r2SCAN predicts that WCoRu3 (Cm) (+1% strain along [001], no Poisson relaxation) has a computed bandgap of 0.0 eV.
LDA gives VAu5Ag2 (I4/mmm) a net magnetic moment μ of 0.3 μB/atom.
r2SCAN predicts that LaMn2Sn2 (I4/mmm) has an electronic DOS in a window of about ±0.2 eV centered on the Fermi energy of 0.592 states/eV per atom and a largest local magnetic moment (spin contribution) of 3.978 Bohr magnetons.
PBEsol predicts that NbW5 (C2/m) has an electronic DOS in a window of about ±0.2 eV centered on the Fermi energy of 0.406 states/eV per atom, a Voigt–Reuss–Hill shear modulus of 142.8 GPa, a VRH Young's modulus of 369.5 GPa, a Hill-averaged Poisson ratio of 0.294, an isotropic aggregate V_P of 5.277 km/s and a transverse acoustic velocity v_T in polycrystalline form of 2.850 km/s.
PBEsol predicts that Ir2Pb5 (C2/c) (remark: without LO-TO splitting) has an ω_max(Γ) of 147 cm^-1.
r2SCAN gives TaNb3Ni8Cu4 (Fmm2) a maximum distance from Ni to its first-shell neighbors of 2.642 Å.
PET-OMat-S (machine-learned potential) gives SnGe2SeTe2 (Immm) a bulk elastic modulus of 45 GPa.
OFR2 gives FeAg3F7 (Cmmm) a net magnetic moment μ of 0.4 μB/atom.
HSE06 predicts that SbGaO2Se (P4mm) (+1.5% biaxial strain in the (001) plane) has a cell volume per atom of 17 Å³/atom.
HSE06 predicts that Mg3TeSe2 (Immm) (-1% equibiaxial strain in (010)) has a computed minimum vertical band gap of 1.600 eV, a harmonic mean of the directional hole effective masses of 0.438 mₑ, an energy relative to the unstrained structure of 1.896 meV per atom and a direction-averaged in-plane stress σ_ip (positive for tension) of -1.360 GPa.
vdW-DF-cx predicts that SnTi3Se6Te2 (P3m1) (at 4.5 GPa) has an electronic DOS in a window of about ±0.4 eV centered on the Fermi energy of 0.479 states/eV per atom.
BLYP predicts that MgCd3Se3Te (Amm2) has a cell volume per atom of 32 Å³/atom.
r2SCAN+rVV10+SOC gives thortveitite-type Lu2Si2O7 a harmonic mean of the directional hole effective masses of 3.129 mₑ.
r2SCAN predicts that Zn5HgS6 (P1) has a cell volume per atom of 19 Å³/atom.
HSE06 gives Cr2TiW2N5 (P3m1) a net magnetic moment μ of 0.3 μB/atom.
GW (G0W0 from LDA) gives InAlPAs (Pmm2) (+3% strain along [001], no Poisson relaxation) a computed minimum vertical band gap of 1.211 eV.
HSE06 gives CsY5S8 (C2/m) a computed bandgap of 3.1 eV.
vdW-DF2 gives PtPdZnGa (P4mm) an electronic DOS in a window of about ±0.2 eV centered on the Fermi energy of 0.399 states/eV per atom and a Fermi velocity averaged over the Fermi surface of 6.238 10⁵ m/s.
OFR2 predicts that Au4Ag4Sn (I4/mmm) (remark: doubtful: it includes the strain energy of another functional's geometry) has a formation energy per atom of -0.1 eV atom⁻¹.
PBEsol predicts that Sc3RuIr2Pb3 (P-62m) has a cell volume per atom of 19 Å³/atom.
HSE06 predicts that BaCo2Ge (P63/mmc) has an electronic DOS in a window of about ±0.2 eV centered on the Fermi energy of 0.259 states/eV per atom, a spin polarisation of the electronic states near the Fermi level of -15.47 % and a largest local magnetic moment (spin contribution) of 1.955 Bohr magnetons.
rev-vdW-DF2 predicts that Ga6Te2Se3S (P3m1) has a bulk elastic modulus of 29 GPa.
r2SCAN+rVV10 predicts that TiAgPtAl (I-4m2) (keeping the TiCoPtAl lattice) has an electronic DOS in a window of about ±0.2 eV centered on the Fermi energy of 0.337 states/eV per atom and a Fermi velocity averaged over the Fermi surface of 2.556 10⁵ m/s.
PET-MAD-S 1.6+D3(BJ) (machine-learned potential) predicts that TeAs2 (P-3m1) (pressurized to 1.5 GPa) has a cell volume per atom of 24 Å³/atom.
MACE-MPA-0 (machine-learned potential) predicts that Cr3C2 (Cmcm) (ε_[010] = +2.4%, uniaxial) has an energy relative to the unstrained structure of 4.387 meV per atom and a σ (uniaxial, tension positive) of 6.787 GPa.
AM05 gives La4Ru4AlGa (C2) (-2.4% equibiaxial strain in (100)) an electronic DOS in a window of about ±0.2 eV centered on the Fermi energy of 0.571 states/eV per atom.
MGGAC predicts that Co2FeSi (Fm-3m) (-1.5% uniaxial strain along [111]) has an electronic DOS in a window of about ±0.2 eV centered on the Fermi energy of 0.174 states/eV per atom, a Fermi velocity averaged over the Fermi surface of 9.051 10⁵ m/s, a spin polarisation of the electronic states near the Fermi level of 60.10 % and a largest local magnetic moment (spin contribution) of 3.121 Bohr magnetons. As measured, unstrained Co2FeSi (L2_1 full Heusler, Fm-3m) has an ordered moment of 2.6 μB (for Fe, 300 K, XMCD at L2).
PET-MAD-S 1.6 (machine-learned potential) predicts that PbSnO3 (I4/mcm) (+1.5% (001) biaxial strain, out-of-plane dimension fixed) has an energy relative to the unstrained structure of 6.419 meV per atom and a direction-averaged in-plane stress σ_ip (positive for tension) of 4.890 GPa.
rVV10 gives CsOsF6 (R-3m) (ε_[1-100] = +1%, uniaxial) a net magnetic moment μ of 0.4 μB/atom.
rVV10 predicts that C11H12FAtN4O3 (P1) (remark: doubtful: the cell isn't fully relaxed) has a lowest ω_opt(Γ) (< 0 if imaginary) of 41.14 cm^-1.
LDA gives HfZrTiRuN4 (P2/m) (+4.5% (001) biaxial strain, out-of-plane dimension fixed) a computed bandgap of 0.0 eV.
r2SCAN gives Hf2PdO (Cmcm) a formation energy per atom of -1.6 eV atom⁻¹.